{"compound": "orthorhombic Ag1 C1 N1 O1", "space_group": "Cmcm", "system": "-0.8% (010) biaxial strain", "method": "r²SCAN+D4", "volume [Å³ per atom]": 14.6}
{"compound": "cubic Ba1 Ca1 O6 Sc1 Ta1", "space_group": "F4̄3m", "method": "MACE-MPA-0 (machine-learned potential)", "volume [Å³ per atom]": 13.8}
{"compound": "rhombohedral Al1 As2 B4 P3", "space_group": "R3m", "method": "GFN1-xTB (tight binding)", "volume [Å³ per atom]": 14.1}
{"compound": "trigonal Cd3 Mg1 Te4", "space_group": "P3m1", "method": "HSE", "volume [Å³ per atom]": 35.0}
{"compound": "trigonal SrZnO₂ (strontium zincate)", "space_group": "P3₁21", "experimental value": "SrZnO2 (Pnma): volume 13.90 Å³/atom (diffraction)", "method": "GGA-PBEsol", "volume [Å³ per atom]": 15.0}
{"compound": "rhombohedral Hg1 Pb6 S1 Te6", "space_group": "R3m", "method": "GGA-PBEsol", "volume [Å³ per atom]": 31.3}
{"compound": "LiTaIrAl", "space_group": "F-43m", "system": "at 12 GPa", "method": "DFT-LDA", "volume [Å³ per atom]": 13.2}
{"compound": "Ta2Nb", "space_group": "P4/nmm", "method": "HSE", "volume [Å³ per atom]": 17.9}